Computed values

According to r2SCAN+rVV10, TlCeFeS₃ (thallium cerium iron sulfide) (Cmcm) has a volume of 25.1 Å³ per atom. At the r2SCAN+U level, Sr₂LuWO₆ (strontium lutetium tungsten oxide) (C2/m) shows a volume of 13.7 Å³ per atom. According to r2SCAN+rVV10, Zn₃PCl₃ (Pm) has a volume of 23.5 Å³ per atom. At the r²SCAN level, AgAuZn₄ intermetallic (C2/m) shows a volume of 15.1 Å³ per atom. According to r²SCAN, B2 TlY has a volume of 27.0 Å³ per atom. In experiments on TlY (Pm-3m), the volume is 26.39 Å³/atom (diffraction). According to r²SCAN, Zr5Sb3P (P63/mcm) has a volume of 21.0 Å³ per atom. According to r²SCAN, Na₄CmO₄ (C2/m) has a volume of 15.0 Å³ per atom. According to r²SCAN, Sr₂Ir₄AlGe₃ (strontium iridium aluminum germanide) (P4̄m2) has a volume of 18.7 Å³ per atom. At the r2SCAN+rVV10 level, Tl₂LaInCl₆ (thallium lanthanum indium chloride) (P2₁/c) shows a volume of 31.8 Å³ per atom. According to r²SCAN, TiMnPd₁₄ intermetallic (P4/mmm) has a volume of 14.9 Å³ per atom. At the r²SCAN level, NaP5 (Pnma) shows a volume of 21.1 Å³ per atom. At the r2SCAN+rVV10 level, C₁₅H₁₅NO₅ (P1̄) shows a volume of 8.9 Å³ per atom. According to r2SCAN+rVV10, HgTc₂O₈ (mercury technetium oxide) (P3̄m1) has a volume of 14.9 Å³ per atom. According to r2SCAN+rVV10, Rb4Ag2BiSb (Amm2) has a volume of 37.6 Å³ per atom. According to r2SCAN+rVV10, CsAs₂Te₄ (P1) has a volume of 37.5 Å³ per atom. According to r2SCAN+U, CsMnO₂ (cesium manganese oxide) (C2/c) has a volume of 23.6 Å³ per atom.